With r2SCAN+U+rVV10, we obtain for Cl₆Cs₂GeMn (Fm3̄m) a calculated smallest valence-to-conduction band separation at the same k-point of 2.96 eV.

With hybrid DFT (HSE06), we obtain for Li₂Pd₂ScSn₂Y (P4̄m2) a calculated smallest valence-to-conduction band separation at the same k-point of 0.63 eV, a calculated SOC-corrected band gap of 0.38 eV and a calculated min. direct gap (incl. SOC) of 0.61 eV.

Calculations on LiB15 (Imma) with hybrid DFT (HSE06) yield a calculated smallest valence-to-conduction band separation at the same k-point of 0.19 eV, a calculated SOC-corrected band gap of 0.19 eV and a calculated min. direct gap (incl. SOC) of 0.19 eV.

Calculations on Li₆N₆Ti₂U (P3̄1m) with hybrid DFT (HSE06) yield a calculated smallest valence-to-conduction band separation at the same k-point of 0.95 eV.

With hybrid DFT (HSE06), we obtain for H₂MgO₁₀P₂V₂ (P1̄) a calculated smallest valence-to-conduction band separation at the same k-point of 3.29 eV.

With hybrid DFT (HSE06), we obtain for Ba₂O₆ScW (R3̄m) a calculated smallest valence-to-conduction band separation at the same k-point of 1.18 eV.

Calculations on rubidium bromate (RbBrO₃) (R3m) with hybrid DFT (HSE06) yield a calculated smallest valence-to-conduction band separation at the same k-point of 5.41 eV and a calculated SOC-corrected band gap of 5.32 eV.

With hybrid DFT (HSE06), we obtain for AsCd₃I₃ (Pm) a calculated smallest valence-to-conduction band separation at the same k-point of 1.85 eV, a calculated SOC-corrected band gap of 1.78 eV and a calculated min. direct gap (incl. SOC) of 1.78 eV.

With hybrid DFT (HSE06), we obtain for O₄PbSiTl₂ (Pmn2₁) a calculated smallest valence-to-conduction band separation at the same k-point of 2.58 eV, a calculated SOC-corrected band gap of 2.39 eV and a calculated min. direct gap (incl. SOC) of 2.51 eV.

Calculations on AmS₂Tl (R3̄m) with hybrid DFT (HSE06) yield a calculated smallest valence-to-conduction band separation at the same k-point of 2.18 eV.

With DFT (r2SCAN), we obtain for ordered Mg₀.₅Zn₀.₅S (R3m) a calculated smallest valence-to-conduction band separation at the same k-point of 3.03 eV.

Calculations on (C6H8N2)(C6Br2F4) (P-1) with hybrid DFT (HSE06) yield a calculated smallest valence-to-conduction band separation at the same k-point of 4.43 eV and a calculated SOC-corrected band gap of 4.20 eV.

With hybrid DFT (HSE06), we obtain for GaO₇Pr₂Sb (Imma) (remark: 4f levels left out) a calculated smallest valence-to-conduction band separation at the same k-point of 3.96 eV, a calculated SOC-corrected band gap of 3.92 eV and a calculated min. direct gap (incl. SOC) of 3.96 eV.

Calculations on ordered InAs₀.₇₅P₀.₂₅ (Pmm2) with hybrid DFT (HSE06) yield a calculated smallest valence-to-conduction band separation at the same k-point of 0.64 eV and a calculated SOC-corrected band gap of 0.56 eV.

With hybrid DFT (HSE06), we obtain for niobium pentoxide (Nb₂O₅) (P2₁2₁2₁) a calculated smallest valence-to-conduction band separation at the same k-point of 4.61 eV and a calculated SOC-corrected band gap of 4.56 eV. In the lab, Nb2O5 (orthorhombic T-phase, Pbam) shows a band gap of 3.42 eV (powder, UV-vis spectroscopy). In the lab, Nb2O5 (phase not stated) shows a band gap of 3.4 eV (approximate).

Calculations on CsKRbSb (P3̄m1) with hybrid DFT (HSE06) yield a calculated smallest valence-to-conduction band separation at the same k-point of 0.94 eV, a calculated SOC-corrected band gap of 0.77 eV and a calculated min. direct gap (incl. SOC) of 0.77 eV.

Calculations on C6H7AuN4 (P-1) with hybrid DFT (HSE06) yield a calculated smallest valence-to-conduction band separation at the same k-point of 4.76 eV, a calculated SOC-corrected band gap of 4.60 eV and a calculated min. direct gap (incl. SOC) of 4.69 eV.

Calculations on C₁₂H₁₂CuN₂O₆ (Cc) with r2SCAN+rVV10 yield a calculated smallest valence-to-conduction band separation at the same k-point of 1.90 eV.

With r2SCAN+rVV10, we obtain for CaPo₄Y₂ (P2/m) a calculated smallest valence-to-conduction band separation at the same k-point of 0.67 eV and a calculated SOC-corrected band gap of 0.00 eV.

With hybrid DFT (HSE06), we obtain for F₉HgNa₂Rb₃ (P3̄m1) a calculated smallest valence-to-conduction band separation at the same k-point of 0.53 eV.

With hybrid DFT (HSE06), we obtain for Ba₃IrMgO₆ (R3̄c) a calculated smallest valence-to-conduction band separation at the same k-point of 1.48 eV.

With hybrid DFT (HSE06), we obtain for F₈SnY₂ (C2/m) a calculated smallest valence-to-conduction band separation at the same k-point of 6.14 eV, a calculated SOC-corrected band gap of 6.04 eV and a calculated min. direct gap (incl. SOC) of 6.07 eV.

Calculations on rubidium aluminum sulfate (RbAl(SO₄)₂) (C2/m) with hybrid DFT (HSE06) yield a calculated smallest valence-to-conduction band separation at the same k-point of 7.76 eV and a calculated SOC-corrected band gap of 7.72 eV.

With DFT (r2SCAN), we obtain for uranyl iodate (UO₂(IO₃)₂) (P2₁/c) a calculated smallest valence-to-conduction band separation at the same k-point of 2.61 eV and a calculated SOC-corrected band gap of 2.28 eV.

With hybrid DFT (HSE06), we obtain for AgBiCr₄O₁₄ (I4) a calculated smallest valence-to-conduction band separation at the same k-point of 3.21 eV, a calculated SOC-corrected band gap of 3.00 eV and a calculated min. direct gap (incl. SOC) of 3.03 eV.

Calculations on I₆MgSbTl (P312) with r2SCAN+rVV10 yield a calculated smallest valence-to-conduction band separation at the same k-point of 2.47 eV and a calculated SOC-corrected band gap of 1.95 eV.

With hybrid DFT (HSE06), we obtain for C₃H₇NO₂ (P2₁2₁2₁) a calculated smallest valence-to-conduction band separation at the same k-point of 7.05 eV and a calculated SOC-corrected band gap of 7.03 eV.

Calculations on Ba2SnS4 (Pna21) with hybrid DFT (HSE06) yield a calculated smallest valence-to-conduction band separation at the same k-point of 3.51 eV, a calculated SOC-corrected band gap of 3.49 eV and a calculated min. direct gap (incl. SOC) of 3.49 eV.

With hybrid DFT (HSE06), we obtain for Ba₃CuO₉Sb₂ (Cmc2₁) a calculated smallest valence-to-conduction band separation at the same k-point of 2.21 eV and a calculated SOC-corrected band gap of 2.21 eV.

With hybrid DFT (HSE06), we obtain for CrSe₆Tb₃ (Pnnm) (remark: 4f levels left out) a calculated smallest valence-to-conduction band separation at the same k-point of 0.90 eV.

With hybrid DFT (HSE06), we obtain for F₁₂NiTa₂ (P1̄) a calculated smallest valence-to-conduction band separation at the same k-point of 6.38 eV and a calculated SOC-corrected band gap of 6.32 eV.

With DFT (r2SCAN), we obtain for HfInNbO₆ (P3̄1c) a calculated smallest valence-to-conduction band separation at the same k-point of 3.38 eV and a calculated SOC-corrected band gap of 3.24 eV.